[SevenNet-0 (machine-learned potential)] AlGa2NP2 (Imm2) (remark: without LO-TO splitting): highest-frequency Γ mode without LO–TO splitting = 433 cm⁻¹
[CHGNet 0.3.0 (machine-learned potential)] Ga2La (P6/mmm) (remark: without LO-TO splitting): highest-frequency Γ mode without LO–TO splitting = 83 cm⁻¹
[vdW-DF-C09] AuNiBi2 (P-3m1) (remark: without LO-TO splitting): highest-frequency Γ mode without LO–TO splitting = 166 cm⁻¹
[GFN1-xTB (tight binding)] C6Si5V (P-4m2) (remark: without LO-TO splitting): highest-frequency Γ mode without LO–TO splitting = 788 cm⁻¹
[SevenNet-0+D3(BJ) (machine-learned potential)] ZnSnO2 (P4mm) (remark: doubtful: it relaxed to a cell whose proportions differ from the given one's by over 8%; without LO-TO splitting): highest-frequency Γ mode without LO–TO splitting = 472 cm⁻¹
[r2SCAN] orthorhombic B2Ru (remark: without LO-TO splitting): highest-frequency Γ mode without LO–TO splitting = 833 cm⁻¹
[PET-OMat-S+D3(BJ) (machine-learned potential)] cubic O3SrTi, on the lattice of BaTiO3 (remark: without LO-TO splitting): highest-frequency Γ mode without LO–TO splitting = 469 cm⁻¹; vs lab value: unstrained O3SrTi (cubic perovskite, Pm-3m): highest zone-centre phonon = 546 cm⁻¹ (earlier experimental reports)
[PBEsol] ordered ZnS0.5Te0.5 (P3m1), -1.5% biaxial strain in the (11-20) plane (remark: without LO-TO splitting): highest-frequency Γ mode without LO–TO splitting = 308 cm⁻¹